DFT results

Measurements on HfTiO4 (orthorhombic alpha-PbO2 type, disordered, Pbcn) find a formation enthalpy of -2034 kJ/mol (powder, 298 K, oxide-melt solution calorimetry with tabulated oxide enthalpies). With LDA, we obtain for HfTiO4 (P2/c) (remark: doubtful: it includes the strain energy of another functional's geometry) a formation energy of -3.59 eV/atom.
With rev-vdW-DF2, we obtain for a freestanding sheet of HfSnS₃Se (remark: doubtful: it includes the strain energy of another functional's geometry) a formation energy of -0.91 eV/atom.